First-principles data

YGa2 (space group I41/amd) by PET-OMat-S (machine-learned potential) -> formation energy per atom -0.6 eV atom⁻¹; vs observed: YGa2 (P6/mmm): formation enthalpy = -204.3 kJ/mol (powder, high-temperature direct synthesis calorimetry)
Hf4CuAu3Ge8 (space group I-42m) by r²SCAN -> density of states within about 0.4 eV of the Fermi energy 0.370 states/eV per atom
palmierite-type V₂Sr₃O₈, uniaxially strained by +1.5% along [11̄00] by r²SCAN -> theoretical minimum vertical band gap 4.191 eV; vs observed: unstrained V2Sr3O8 (rhombohedral, R-3m): optical gap = 3.85 eV (fundamental absorption boundary, optical absorption)
ZnCu₂SiSSe₃ (space group Cm), Cm configuration, 50% heteroatomic pairs by r²SCAN -> E_rel (reference: Cm ordering, 67% unlike pairs) 2.351 meV per atom
BiSn₂Ag₆Ni₃ (space group P3m1) by HSE06 -> formation energy per atom 0.1 eV atom⁻¹
ordered MgPbSTe₀.₅Se₀.₅ (space group Pm) by PBEsol -> formation energy per atom -0.8 eV atom⁻¹
Pb₃MgS₄ (space group R3̄m) by LAK -> theoretical minimum vertical band gap 1.466 eV
ordered ZrIn₀.₅Al₀.₂₅Ga₀.₂₅ (space group Cmmm), +1% isotropic strain within the (001) plane by PET-OMat-S (machine-learned potential) -> E_strain 1.976 meV per atom, average in-plane normal stress (+ tensile, − compressive) 1.512 GPa
ScGeNO₂ (space group Imma) by PBEsol -> 193 nm extinction coefficient 1.721
GaZn₂AgS₄ (space group Ama2) by HSE06 -> average volume per atom 21 Å³/atom
ZrSnPb₂O₆ (space group P4/mmm) by r²SCAN -> formation energy per atom -2.2 eV atom⁻¹
VTlN₂ (space group Fd3̄m) by HSE06 (remark: without LO-TO splitting) -> top zone-centre optical mode 1125 cm^-1